Formula; Symmetry; Case; observed; Method; Result
SrNi5Co2O14; #2; -; -; r2SCAN+U; "shear modulus 43 GPa; Young's modulus 108 GPa"
Sr3MgCdAs2Se2; #160; -; -; r2SCAN+rVV10; magnetic moment 0.00 μB per atom
IrSb2; #205; -; IrSb2 (arsenopyrite, P21/c): density = 11.17 g/cm³ (298 K); r2SCAN+rVV10; "density 10.92 g/cm³; energy above competing phases 155 meV/atom; cohesive energy 4.67 eV/atom; states at Fermi level 0.83 per eV per atom"
Cs2SiSe4; #12; -; volume = 35.12 Å³/atom (298 K, diffraction); HSEsol; volume 34.9 Å³ per atom
pyrochlore Lu2Ge2O7; -; -; -; r2SCAN+rVV10; "density 8.59 g/cm³; energy above competing phases -65 meV/atom; cohesive energy 6.30 eV/atom"
Li2CuPO4; #31; -; -; HSE06 hybrid DFT; calculated least direct gap 3.95 eV
ordered PdGe0.5Si0.5; #11; (011) surface; -; r2SCAN meta-GGA; surface energy 1.06 J/m²
Cs3Y6Sb2AsTe6; #162; (2-1-12) surface; -; r2SCAN+rVV10; ionization energy 4.19 eV
OsW17S36; #38; (100) surface; -; r2SCAN+rVV10; surface energy 0.20 J/m²
Rb3AlO3; #12; -; -; r2SCAN meta-GGA; bulk modulus 42 GPa
cubic perovskite RbPaO3; -; -; -; an optimally tuned hybrid (PBE-based); "tuned share of exact exchange at short range 23.2 %; spread of the Wannier function that it's tuned on 1.34 Å²"
BaRuO4; #62; -; -; r2SCAN meta-GGA; "density 5.06 g/cm³; energy above competing phases 18 meV/atom; cohesive energy 5.08 eV/atom"
Cu16Cd8RuSi7Te8S24; #8; (11-2) surface; -; r2SCAN meta-GGA; surface energy 0.46 J/m²
Na2Cu17; P4/nmm; -; -; r2SCAN+rVV10; "mean surface energy of the equilibrium shape 0.63 J/m²; share of the equilibrium shape on its main form of face 72 %; flatness of the equilibrium shape 4.8; elongation of the equilibrium shape 1; sphericity of the equilibrium shape 0.62; formation energy of a 5 nm particle 0.146 eV per atom"
BiSc3Ge6Te12; #2; -; -; r2SCAN meta-GGA; "density 5.80 g/cm³; energy above competing phases 63 meV/atom; cohesive energy 3.45 eV/atom"
Y2SiO4S; Pbcm; -; -; r2SCAN meta-GGA; formation energy -3.34 eV per atom
Sr3Rh4; #71; -; -; DFT (PBEsol); formation energy -0.05 eV per atom
LiCuMgSiS4; #4; -; -; r2SCAN meta-GGA; magnetic moment 0.00 μB per atom
RePt; Pmma; -; -; r2SCAN meta-GGA; volume 14.8 Å³ per atom
Li4CuGa2SbS8; #31; -; -; r2SCAN+rVV10; "density 3.15 g/cm³; energy above competing phases 17 meV/atom; cohesive energy 3.72 eV/atom"
ZrTe5; Cmcm; -; Young's modulus = 110 GPa (orthorhombic, single crystal, 298 K, approximate value, flexural, vibrating reed); r2SCAN+D4; "shear modulus 11 GPa; Young's modulus 29 GPa"
La3GdNi4; #156; -; -; r2SCAN meta-GGA; "density 6.63 g/cm³; energy above competing phases 39 meV/atom; cohesive energy 4.54 eV/atom; states at Fermi level 1.01 per eV per atom"
Ta2NbO4(PO4)2F; P21/c; interstitial H; -; the study of a defect in HSE06 (with r2SCAN+rVV10's lattice and size correction); formation energy of interstitial H⁺ at the valence-band top, from H2 gas, by HSE06 -2.83 eV
Cu3Ti-type Cu3Sn; -; -; shear modulus = 46.7 GPa (ultrasonic pulse-echo), Young's modulus = 108.3 GPa (293 K, static compression test); r2SCAN+rVV10; "shear modulus 48 GPa; Young's modulus 128 GPa"